Formula & Space group & System & experiment & Functional & Remark & Result \\
\hline
rhombohedral MoNbSe4 & R3m & (4,4) superlattice & - & rev-vdW-DF2 & - & mean atomic volume 21.0 Å^3/atom \\
tetragonal BiCd2Cs2Sb & P4mm & - & - & r2SCAN meta-GGA & doubtful: the k-mesh, or the interpolation on it, may be too coarse & electronic density of states near the Fermi level (within about 0.4 eV) 0.120 states/eV per atom \\
A15 SnV3 & - & - & - & DFT (PBEsol) & - & electronic density of states near the Fermi level (within about 0.4 eV) 1.378 states/eV per atom \\
Heusler NbCo2Al & Fm-3m & - & saturation moment per atom 0.338 μB (at 4.2 or 5 K) & WC & - & total magnetic moment per atom 0.50 μB/atom \\
monoclinic Cr2Se2Te2Ti & Cm & (1,1) superlattice & - & r2SCAN meta-GGA & - & mean atomic volume 22.9 Å^3/atom \\
trigonal C2Cr2GaSnV2 & P3m1 & (1,1) superlattice & - & PET-OMat-S (machine-learned potential) & - & ΘD (elastic) 487.7 K \\
Fe4RbKSe4 & P4/mmm & 1 + 1 superlattice & - & DFT (PBEsol) & - & total magnetic moment per atom 1.15 μB/atom \\
ordered Sn0.5Ge0.5Te & - & isolated sheet, 2L, parallel, top-layer Sn over bottom-layer Te & - & rev-vdW-DF2 & - & interlayer binding energy Eb of the two sheets 0.200 J m-2 \\
S2Si & - & isolated sheet, 2L, θ = 0°, S aligned over a deeper S atom & - & HSE06+D3 & - & electron affinity χ 4.74 eV \\
rhombohedral As2Cu2GeSiTe2 & R3m & (1,1) superlattice & - & DFT (PBEsol) & - & computed E_gap 0.00 eV \\
ReB & I41/amd & - & - & TM & - & electronic density of states near the Fermi level (within about 0.4 eV) 0.457 states/eV per atom \\
orthorhombic Br2NP & Cmc21 & - & - & MS1 & doubtful: it includes the strain energy of another functional's geometry & ΔHf -0.42 eV/atom \\
tetragonal CoCr2Fe4Ru & P-4m2 & (1,1) superlattice & - & r2SCAN meta-GGA & doubtful & total magnetic moment per atom 0.86 μB/atom \\
cubic Nb3Rh & Pm-3n & - & volume 16.73 Å³/atom (diffraction) & r2SCAN meta-GGA & - & mean atomic volume 17.1 Å^3/atom \\
tetragonal BMoW & P4/mbm & (1,1) superlattice & - & DFT (PBEsol) & - & electronic density of states near the Fermi level (within about 0.4 eV) 0.584 states/eV per atom; G_VRH 162.1 GPa; VRH Young's modulus 417.6 GPa; ν_VRH 0.289; longitudinal acoustic velocity (polycrystalline average) 6.388 km s⁻¹; shear sound speed (polycrystalline) 3.482 km s⁻¹ \\
tetragonal NbPdTa & P4/mbm & (1,1) superlattice & - & r2SCAN meta-GGA & - & reflectance at 589 nm 61.85 %; refractive index at 589 nm 3.140; refractive index at 193 nm 1.327; extinction coefficient at 193 nm 2.232 \\
tetragonal CoFeP2Sr & I-4m2 & - & - & HSE06 hybrid DFT & - & mean atomic volume 16.0 Å^3/atom \\
orthorhombic Li2SiTe3 & Imm2 & - & - & HSE06 hybrid DFT & - & mean atomic volume 29.3 Å^3/atom \\
rhombohedral C2Hf4SeTe & R3m & (1,1) superlattice & - & MACE-MPA-0 (machine-learned potential) & - & mean atomic volume 16.6 Å^3/atom \\
rhombohedral B2Nb & R-3m & - & - & DFT (PBEsol) & - & mean atomic volume 9.7 Å^3/atom \\
orthorhombic Cr5Mo & Cmmm & - & - & SevenNet-0 (machine-learned potential) & - & ΔHf -0.01 eV/atom \\
tetragonal Ag2Cd2CsRbSe4 & P-4m2 & (2,2) superlattice & - & HSE06 hybrid DFT & - & computed E_gap 1.63 eV \\
MgCdScN & P2/m & 1 + 1 superlattice & - & r²SCAN+D3(BJ) & - & electronic density of states near the Fermi level (within about 0.4 eV) 0.611 states/eV per atom \\
AlSbGa2Se4Te2 & R3m & 1 + 1 superlattice & - & HSE06+D3 & - & computed E_gap 0.48 eV \\
tetragonal ordered Mg0.5Zn0.5O & P4/nmm & (2,2) superlattice & - & DFT (PBEsol) & - & crystallographic density Dx 5.292 g/cm3; mean nearest-neighbor separation 2.106 Å; cell length a 3.002 Å; lattice parameter c 8.476 Å; average distance from Mg to its 6 nearest neighbors 2.116 Å; average distance from Zn to its 6 nearest neighbors 2.127 Å \\
cubic Ta3Zn & Pm-3n & - & - & r2SCAN meta-GGA & - & mean atomic volume 17.1 Å^3/atom \\
A15 AlV3 & - & - & - & DFT (PBEsol) & - & electronic density of states near the Fermi level (within about 0.4 eV) 1.499 states/eV per atom \\
BiSeI & P63mc & - & - & r²SCAN+D3(BJ) & - & me* 0.79 m₀ \\
Na2NiCuAs2 & P-6m2 & - & - & SevenNet-l3i5 (machine-learned potential) & - & mean atomic volume 19.9 Å^3/atom \\
trigonal Ag2CaP2Sr & P-3m1 & - & - & r2SCAN meta-GGA & - & mean atomic volume 22.1 Å^3/atom \\
cubic AsCr2 & Fm-3m & - & AsCr2 (Cu2Sb type, P4/nmm): ordered moment 0.4 μB (for Cr, M(I) site) & DFT (PBEsol) & not the ground state & electronic density of states near the Fermi level (within about 0.4 eV) 1.305 states/eV per atom; spin polarization near the Fermi level 47.49 %; maximum local spin moment 1.904 μ_B; magnetocrystalline anisotropy K per atom (K > 0 for an easy axis) 0.000 meV/atom; magnetocrystalline anisotropy constant K (K > 0 for an easy axis) 0.000 MJ/m³; atomic orbital magnetic moment (most magnetic element) -0.009 μ_B \\
monoclinic HfSSe2TaTe & Pm & (1,1) superlattice & - & r²SCAN+rVV10 & - & computed E_gap 0.00 eV \\